Calculated properties

Within r2SCAN+rVV10, cubic TlMnCl3 is found to have a formation energy from the elements of -1.52 eV per atom.
Cu6WSiSe8 (No. 216) was studied in r2SCAN, where its atomic volume equals 21.3 A^3/atom.
NH4Cl3 (No. 111) was studied in optB86b-vdW, where its D_calc equals 1.58 g/cm^3 and its E_hull (compound itself excluded from the hull) equals 39 meV/atom.
Within r2SCAN, ScFeCoSn (No. 216) is found to have a largest site-resolved magnetic moment of 2.32 μB, a μ_0M_s of 0.00 T, an abs(P(E_F)) of 0.0 % and an energy by which FM order is favored over the best competing order of -50 meV per magnetic atom.
Sn3Se2Br2 (No. 11) was studied in r2SCAN+rVV10, where its formation energy from the elements equals -0.60 eV per atom.
KWOF5 (Cm) was studied in r2SCAN+rVV10, where its formation energy from the elements equals -2.96 eV per atom.
Within r2SCAN, SrPtSb (No. 109) is found to have a resistivity ρ at 300 K of 38.5 μΩ-cm.
Within an independent-particle absorption spectrum (r2SCAN, shifted to HSE06's gap), Rb2Na2ZnP2 (No. 166) (gap: HSE06, wavelength: 589, thickness: 500) is found to have a calculated absorption onset offset E_onset − E_g of 0.73 eV, a polarization anisotropy of the absorption onset of 0.59 eV, an optical absorption coefficient α at 589 nm of 0.74 per μm and a theoretical maximum solar cell efficiency for a film 500 nm thick of 14.8 %.
AgBiP2Se6 (No. 146) was studied in HSE06, where its atomic volume equals 28.9 A^3/atom. Measurements on AgBiP2Se6 (R-3) find a volume of 25.30 Å³/atom (293 K, diffraction).
Within HSE06, Ra2MoO5 (Pna21) is found to have a magnetic moment per atom of 0.00 Bohr magnetons per atom.
LiMg2Ga2 (P4/m) was studied in PBEsol, where its formation energy from the elements equals -0.17 eV per atom.
Within r2SCAN with the coupling to phonons, Ti2NbN3 (P63/mmc) is found to have an electronic heat capacity coefficient γ_el (r2SCAN functional) of 7.13 mJ/(mol K²).
Within BEEF-vdW, K3Pd2AuH7 (No. 47) (compare: mixture) is found to have an energy of formation ΔE_f at the BEEF-vdW level of -0.154 eV per atom, a BEEF-vdW ensemble standard deviation of the formation energy of 0.107 eV per atom, an uncertainty in the energy above the competing-phase mixture of 43 meV/atom and a fraction of the ensemble in which it is lower in energy than the mixture of competing phases of 7 %.
La3Mg2In (No. 164) was studied in r2SCAN, where its magnetic moment per atom equals 0.00 Bohr magnetons per atom.
BaNiO2 (Cmcm) was studied in r2SCAN+rVV10, where its D_calc equals 6.14 g/cm^3, its E_hull (compound itself excluded from the hull) equals -68 meV/atom and its cohesive energy E_c equals 5.32 eV per atom.
Within HSE06, SiCH2Br2 (Ama2) is found to have a calculated energy gap of 5.31 eV.
hexagonal Mn2P was studied in r2SCAN, where its r.m.s. velocity on the Fermi surface equals 2.55 10⁵ m/s.
NaAcPo2 (No. 166) was studied in a fit to the RPA's screening (on r2SCAN's bands), where its screening parameter equals 1.11 Å⁻¹.
Cu3Sn4Se2I7 (No. 156) was studied in HSE06+D3, where its formation energy from the elements equals -0.39 eV per atom.
Sc2IrH2 (No. 139) was studied in r2SCAN, where its atomic volume equals 12.0 A^3/atom.
Within r2SCAN+rVV10, CsAg2TaSe4 (Ama2) (no spin) is found to have a calculated energy gap of 2.11 eV.
YBCO (Ba2YCu3O7) was studied in r2SCAN, where its D_calc equals 6.43 g/cm^3, its E_hull (compound itself excluded from the hull) equals 9 meV/atom, its cohesive energy E_c equals 5.12 eV per atom and its total density of states (TDOS) at E_F equals 0.19 per eV per atom. Measurements on it find a density of 6.4 g/cm³ (single crystal).
Within r2SCAN, NbPt (P4/mmm) is found to have an atomic volume of 16.1 A^3/atom.
BiI2Br (No. 62) was studied in r2SCAN+D3, where its atomic volume equals 41.0 A^3/atom.
Within r2SCAN+rVV10, Cs2Pd3Bi3 (No. 187) is found to have an ω_p,max of 4.21 eV and a ratio of the largest to the intermediate principal plasma frequency of 3.1.
LiCuSn (F-43m) (wavelength: 633, thickness: 10) was studied in PBEsol, where its yellowness (b*) equals 20, its C* equals 21, its solar absorptivity of a planar surface equals 17 %, its T_vis (daylight, 10 nm thick film) equals 60 %, its bandwidth of hyperbolic dispersion equals 0.00 eV and its absolute reflectance anisotropy between polarizations at 633 nm equals 0 points.
Rb3CuTiO4 (C2/m) was studied in r2SCAN, where its atomic volume equals 23.1 A^3/atom.
Within r2SCAN+rVV10, KBaP (No. 62) is found to have a calculated energy gap of 1.29 eV.
Within LDA, Na3NiGe3 (No. 63) is found to have a formation energy from the elements of -0.17 eV per atom.
Within r2SCAN, CaRhIn5 (No. 123) is found to have a 300 K resistivity of 8-nm-wide square nanowires calculated with the r²SCAN functional of 30.7 μΩ-cm.
Within r2SCAN+rVV10, KNbB2O6 (No. 33) is found to have a formation energy from the elements of -2.73 eV per atom.
Within a calculation of masses (PBEsol's bands fitted to HSE06's, without spin-orbit coupling), Ba2HfSnO6 (No. 123) (carriers: electrons) is found to have a minimum vertical separation between the two lowest conduction bands near the CBM (HSE06) of 1.04 eV.